According to r2SCAN+D3(BJ), SnMgO2 in P4/nmm (remark: doubtful: it includes the strain energy of another functional's geometry) has a formation energy of -2.03 eV atom⁻¹.

According to SevenNet-l3i5 (machine-learned potential), TiWPtAl intermetallic in P4mm, #99 (remark: without LO-TO splitting) has an ω$_{max}$(Γ) of 327 cm⁻¹.

At the revPBE level, Hf$_{2}$ZrMoSi$_{4}$ (hafnium zirconium molybdenum silicide) in Pmmm, #47 shows a mean density of states in a window of roughly ±0.2 eV centred on E$_{F}$ of 0.570 states/eV per atom.

At the SevenNet-0 (machine-learned potential) level, LiAlHf$_{2}$O$_{6}$ (lithium aluminum hafnium oxide) in P4/mmm, #123 shows a wavenumber of the lowest-lying optical phonon at the Brillouin zone centre (negative if imaginary) of -319.5 cm⁻¹.

According to DFT (PBE), ordered Sn$_{0.75}$Ge$_{0.25}$O$_{2}$ in C2/m, #12 (-3% uniaxial strain along [100]) has an a-axis lattice constant of 9.156 Å, a b-axis length of 6.354 Å, a c of 4.843 Å, a mass density of 6.562 g cm⁻³, a mean NN distance of 1.986 Å and a minimum distance from Sn to its nearest neighbors of 2.046 Å.

According to GFN1-xTB (tight binding), WC-type vanadium nitride in P$\bar{6}$m2, #187 has a relative energy (rocksalt phase = 0) of 130.3 meV per atom.

At the DFT-LDA level, ordered Mg$_{0.5}$Cd$_{0.25}$Zn$_{0.25}$O in P3m1, #156 shows an a-axis lattice constant of 3.286 Å, a c of 10.67 Å, a mass density of 4.833 g cm⁻³, a mean NN distance of 1.971 Å, a minimum distance from Zn to its nearest neighbors of 1.938 Å and a first-shell Zn bond distance (max.) of 1.987 Å.

Measurements on SiZrO4 (I41/amd) find a volume of 10.97 Å³/atom (diffraction). According to DFT (PBE), SiZrO4 in P-4m2 has a cell volume per atom of 10.5 Å³ per atom.